C5H2F4N2 (P21/c): calculated and measured properties

Volume
- expt.: 11.61 Å³/atom (296 K, diffraction)
- calculated, r²SCAN+rVV10: 10.49 Å³/atom